Simulation summary

According to r²SCAN, Co9Si4Y (#140) has a largest atomic moment of 1.65 μB, a magnetisation of 0.69 T, a size of the spin polarisation at Fermi level of 58 % and a lead of parallel spins over the best other order of 21 meV per magnetic atom. As measured, Co9Si4Y (I4/mcm) has a net moment of 0.114 μB/atom (roughly, at 2 K, from an Arrott plot of magnetisation, on a polycrystal).
According to r²SCAN+DMFT at 600 K with a fixed double counting, CVW (#156) (double counting: fixed, bands: r2scan, kelvin: 600) has a magnetic ions' share of the states at the poorer edge of the gap by DMFT, taken as 0 if there is no gap or a wide band sets it of 0.00 %.
At the HSE06 level, HgTe4Zn3 (#121) shows a calculated band gap of 1.56 eV.
At the AFQMC on cohesion (against r²SCAN) level, stannite Cu2ZnGeS4 (I-42m) shows a correction by AFQMC to the cohesive energy of 0.01 eV per atom.
According to r²SCAN, Ga3K (#119) has a net magnetic moment of 0.00 μB/atom.
According to r²SCAN, FeMnO6Y2 (#14) has a density of 5.69 g/cm³ and an energy above competing phases of 6 meV/atom.
According to G0W0 with spin-orbit coupling, CdHgSSe (#9) has a calculated band gap of 0.82 eV.
At the r²SCAN level, cupromolybdite (Cu3Mo2O9) shows a shear modulus of 29.5 GPa and a Young's modulus of 75 GPa.
According to HSE06, Mg3Nb6O11 (#164) has a calculated band gap of 1.22 eV.
At the r²SCAN level, C2Nb2Ti (#15) shows a logarithmic mean energy of the phonons that couple in r2SCAN of 19.7 meV, a London penetration depth without defects in r2SCAN of 70 nm, a coherence length without defects in r2SCAN of 46 nm, a spread of the superconducting gap over the Fermi surface in r2SCAN of 52 % and a product of λ and the phonons' mean square energy in r2SCAN of 788 meV².
According to derived from DFT (r²SCAN), CsCuO (#63) has a band gap of the r2SCAN run from which G0W0 starts of 1.32 eV.
At the r²SCAN+rVV10 level, Cs2Te2Zn (#72) shows a density of 4.65 g/cm³, an energy above competing phases of -49 meV/atom and a cohesive energy of 2.73 eV/atom.
According to r²SCANh, AsRhSb (#14) has a calculated least direct gap of 0.87 eV and a density of 8.51 g/cm³. When it is measured, the band gap is 0.4 eV (ceramic, 300 to 500 K, thermal gap, approximate, resistivity vs temperature) and the density is 8.55 g/cm³ (arsenopyrite, 298 K).
At the ab initio molecular dynamics (r²SCAN, at a learned potential's melting point) level, NiPr3Si3 (#44) shows a volume of the crystal at the calculated melting point, by ab initio dynamics of 24.10 Å³ per atom.
According to r²SCAN+rVV10, potassium thioantimonite (#198) has a bulk modulus of 19 GPa.
According to r²SCAN, Sr2SF2 (P-3m1) has a net magnetic moment of 0.00 μB/atom.
At the r²SCAN with spin-orbit coupling in second variation level, LaO(O2) (Cmcm) (remark: hardly tested for such a crystal) shows an orbital moment of the most magnetic atom in r2SCAN of 0.000 μB.
At the r²SCAN level, S7Sc5 (#2) shows a bulk modulus of 70 GPa.
According to r²SCAN, As2CaTi (#166) has a volume of 21.2 Å³/atom.
According to r²SCAN+rVV10, PSb3Sn2Zn2 (#5) has a net magnetic moment of 0.00 μB/atom.
According to r²SCAN, ZrTaN3 (Pnma) has a density of 9.72 g/cm³, an energy above competing phases of 54 meV/atom and a cohesive energy of 7.07 eV/atom.
According to r²SCAN, Na4O5W (#2) has a volume of 11.9 Å³/atom.
At the r²SCAN+rVV10 level, MgS4Zn3 (#215) shows a net magnetic moment of 0.00 μB/atom.
At the r²SCAN level, MgZrN2 (R-3m) shows a shear modulus of 134 GPa and a Young's modulus of 325 GPa.
At the r²SCAN+U level, Li5Mn3O10Ti2 (#2) shows a formation energy of -2.50 eV/atom.
At the r²SCAN level, CaNi2Ge2 (I4/mmm) shows a volume of 16.4 Å³/atom.
According to r²SCAN, FeGa2Mn(110) (#123) has a work function of 4.07 eV.
According to r²SCAN, Al3La4O10 (#139) has a net magnetic moment of 0.00 μB/atom.
According to r²SCAN+U, Ag2MnO4Zn (#13) has a density of 6.91 g/cm³ and an energy above competing phases of -36 meV/atom.
According to r²SCAN, Al3Mn(110) (#136) has a surface energy of 1.56 J/m2.
According to r²SCAN, B6O18Sr7Zr (#148) has a bulk modulus of 44 GPa.
According to r²SCAN+rVV10, Ca2NdO6Ru (#7) has a volume of 12.9 Å³/atom.